Simulation summary

rVV10 gives Pb$_{3}$SnSe$_{3}$Te in Pm a volume per atom of 31.7 A^3/atom.
rigid-ion Morse (force field) gives rutile SnO$_{2}$ (+2% biaxial strain parallel to (001)) a volume per atom of 12.3 A^3/atom. As measured, unstrained SnO2 (P42/mnm) has a volume of 11.91 Å³/atom (diffraction).
PET-OMAD-S (machine-learned potential) predicts that the W-Al compound WAl$_{2}$ in Cmmm has a volume per atom of 14.9 A^3/atom.
GFN1-xTB (tight binding) gives ordered Ge$_{0.4}$Si$_{0.6}$ in R-3m a volume per atom of 22.8 A^3/atom.
GGA-PBE gives Fe$_{5}$B$_{2}$Sn in I4/mcm a volume per atom of 11.6 A^3/atom.
PET-OMat-S (machine-learned potential) predicts that the Zr-Ta-Ga compound Zr$_{3}$Ta$_{3}$Ga$_{4}$ in Amm2 (-0.8% biaxial strain parallel to (001)) has a volume per atom of 18.1 A^3/atom.
GGA-PBE gives lanthanum lutetium oxide (LaLuO$_{3}$) in P3m1 a volume per atom of 14.7 A^3/atom.
GGA-PBE predicts that cubic TiBaO$_{3}$ in Pm-3m (+2% biaxial strain parallel to (001)) has a volume per atom of 13.5 A^3/atom. Measurements on unstrained TiBaO3 (Pm-3m) find a volume of 12.86 Å³/atom (diffraction).
r²SCAN gives lutetium barium copper oxide (LuBa$_{2}$Cu$_{3}$O$_{6}$) in P4/mmm (uniaxially strained by +0.8% along [001]) a volume per atom of 14.7 A^3/atom. Measurements on unstrained LuBa2Cu3O6 (P4/mmm) find a volume of 14.55 Å³/atom (diffraction).
r2SCAN+rVV10 predicts that Mo$_{2}$CSi in R-3m has a volume per atom of 12.8 A^3/atom.
r²SCAN gives rubidium gold selenide (RbAuSe) in Cmcm a volume per atom of 33.0 A^3/atom. In the lab, RbAuSe (Cmcm) shows a volume of 31.76 Å³/atom (diffraction).
GGA-PBEsol predicts that VN in P63/mmc has a volume per atom of 8.4 A^3/atom. When VN (Fm-3m) is measured, the volume is 8.79 Å³/atom (diffraction).